DFT results

According to SCAN, La2InCuSi2 (space group No. 187) has a calculated bandgap energy of 0.00 eV.

According to HSE06+D3, AgNCO (space group Cmcm) (remark: doubtful: it relaxed to a cell whose proportions differ from the given one's by over 8%) has a calculated bandgap energy of 3.58 eV. Experimentally, it has an optical gap of 4.0 eV (optical).